According to GW (G0W0 from HSE06), orthorhombic Ag2SnTeSe2 (Cmc21, #36) has a computed band gap of 1.1 eV. According to GW (G0W0 from r2SCAN), Ag2CdO4 (I41/a) has a computed band gap of 1.7 eV. According to G0W0 from r2SCAN, plus r2SCAN's shift by spin-orbit coupling, beta-AgI (geometry: r2SCAN-rVV10) has a computed band gap of 2.9 eV. Measurements on it find a band gap of 2.8 eV. At the GW (G0W0 from r2SCAN) level, hexagonal LaPO4 shows a computed band gap of 8.2 eV. Experiment gives LaPO4 (P21/c) a band gap of 8.7 eV. At the DFT-HSE06 level, Rb4KCe3Se8 (R-3m) shows a computed band gap of 1.5 eV. According to DFT-r2SCAN, monoclinic Zr3Se4 (C2/m, #12) has a computed band gap of 0.0 eV. According to GW (G0W0 from r2SCAN), wurtzite-stannite Cu2CdGeS4 has a computed band gap of 1.6 eV. In the lab, it shows a band gap of 2.05 eV (orthorhombic). At the GW (G0W0 from r2SCAN) level, tetragonal Cu2AlBS4 (I-4, #82) shows a computed band gap of 3.2 eV.